First-principles data

Crystal, Space group, System, Functional, Remark, Result, lab value
tetragonal bismuthyl bromide, -, -, LAK, doubtful: it includes the strain energy of another functional's geometry, ΔHf -1.37 eV atom⁻¹, formation enthalpy -297 kJ/mol
K2S2O5, No. 11, -, MACE-MPA-0 (machine-learned potential), -, volume 19.0 Å³/atom, volume 17.50 Å³/atom (diffraction)
Ga2N, No. 166, -, PET-MAD-S 1.6 (machine-learned potential), without LO-TO splitting, maximum zone-center phonon frequency (no LO-TO splitting) 281 cm⁻¹, -
BaSn2O3, No. 74, -, HSE06, -, ΔHf -1.80 eV atom⁻¹, -
InGa2Ge, No. 166, -, r²SCAN+SOC, -, average DOS within approximately ±0.2 eV of the Fermi level 0.415 states/eV per atom; ⟨vF⟩ 11.31 10⁵ m/s, -
Zr6C2N, No. 162, -, MACE-MPA-0 (machine-learned potential), -, elastic constant C44 46.67 GPa; ν (Hill average) 0.281; longitudinal sound speed in the polycrystalline material 5.784 km s⁻¹; vt (polycrystal) 3.195 km s⁻¹; Debye temperature ΘD from the average sound velocity 412.8 K, -
Cs3AuCl2, No. 139, -, GGA-PBEsol, -, B0 13 GPa, -
CsK2Ag3Sb2, No. 166, -, GGA-PBEsol, doubtful, harmonic mean of the directional hole effective masses 0.431 m0, -
NbW3Ti2C3, No. 156, in the NbW3Mo2C3 lattice, GGA-PBEsol, -, computed VBM–CBM gap 0.00 eV, -
SrAgPt2Sn, I-4m2, -, SCAN, -, average DOS within approximately ±0.2 eV of the Fermi level 0.432 states/eV per atom, -
niobium gallium carbide MAX phase, No. 194, (11-20) in-plane biaxial strain of -1.2%, r²SCAN+D3(BJ)-ATM, -, volume 14.1 Å³/atom, -
Mg8SeSTe6, No. 6, -2% axial strain in the [010] direction, PET-MAD-S 1.6+D3(BJ) (machine-learned potential), -, volume 30.4 Å³/atom, -